Calculated properties

With vdW-DF3-opt1, we obtain for SrGeAs2O8 [C2/m] a mean atomic volume of 13.1 Å³/atom.
Calculations on body-centered cubic K (under biaxial strain of +2% in the (001) plane) with r²SCAN yield a mean atomic volume of 77.4 Å³/atom. When unstrained K (Im-3m) is measured, the volume is 75.62 Å³/atom (diffraction).
With GGA-PBEsol, we obtain for La4Ag2O [I4/mmm] a mean atomic volume of 26.4 Å³/atom.
Calculations on tetragonal Nb₅Mo₃ [P4/mmm] with SevenNet-l3i5 (machine-learned potential) yield a mean atomic volume of 17.4 Å³/atom.
Calculations on LiScSn2O6 [R3] (-1.2% uniaxial strain along [0001]) with r2SCAN+rVV10 yield a mean atomic volume of 11.3 Å³/atom.
Calculations on Nb8AsP7 [Cmm2] (at 3 GPa) with r2SCAN+rVV10 yield a mean atomic volume of 15.8 Å³/atom.
Calculations on hexagonal C40 TiSi₂ with HSE yield a mean atomic volume of 13.9 Å³/atom. In experiments on TiSi2 (Fddd), the volume is 14.14 Å³/atom (diffraction).
With HSE, we obtain for monoclinic Cu₂CdSiSSe₃ [Cm] (uniaxial strain ε = +0.8% along [100]) a mean atomic volume of 21.9 Å³/atom.
With HSE, we obtain for tetragonal AgInGeSe₄ [I4̄] (uniaxial strain ε = +1% along [001]) a mean atomic volume of 27.1 Å³/atom.
With M06-SX, we obtain for trigonal Ba₃Au₂Zn₂As₄ [P3̄m1] a mean atomic volume of 26.2 Å³/atom.
Calculations on tetragonal SrSnC [P4/nmm] with GGA-PBEsol yield a mean atomic volume of 22.3 Å³/atom.
With GGA-PBEsol, we obtain for rhombohedral AuNiTe₂ [R3̄m] a mean atomic volume of 20.5 Å³/atom.
Calculations on monoclinic MgH₄O₂I₂ [C2/m] with SevenNet-l3i5 (machine-learned potential) yield a mean atomic volume of 19.7 Å³/atom.
Calculations on orthorhombic In₄AlP₄Sb [Imm2] (uniaxial strain ε = -0.75% along [010]) with PET-OMAD-S (machine-learned potential) yield a mean atomic volume of 25.8 Å³/atom.
Calculations on rhombohedral Cu₂YBiO₆ [R3] with PET-OMat-S (machine-learned potential) yield a mean atomic volume of 11.7 Å³/atom.
Calculations on rhombohedral Pb₂Cd₃S₃Te₂ [R3m] with r²SCAN yield a mean atomic volume of 32.6 Å³/atom.
Calculations on orthorhombic V₅Al [Cmmm] with HSE yield a mean atomic volume of 13.4 Å³/atom.
With optPBE-vdW, we obtain for monoclinic Rb₂Hg₂TeSe [C2/m] a mean atomic volume of 43.8 Å³/atom.
Calculations on monoclinic Ti₄AlSn [C2/m] with LDA yield a mean atomic volume of 16.5 Å³/atom.
With HISS, we obtain for orthorhombic Ta₂AsP [Imm2] a mean atomic volume of 16.2 Å³/atom.
Calculations on orthorhombic Co₆Zn₃Si₂Ge [Cmmm] with SevenNet-0 (machine-learned potential) yield a mean atomic volume of 11.5 Å³/atom.
Calculations on tetragonal LiLa₂CuO₂Se₂ [P4̄m2] with rMS-RPBEl yield a mean atomic volume of 18.7 Å³/atom.
With r²SCAN, we obtain for tetragonal Nb₂Pt [I4/mcm] a mean atomic volume of 17.7 Å³/atom.
Calculations on trigonal YInGa₂N₄ [P3m1] with LDA yield a mean atomic volume of 13.6 Å³/atom.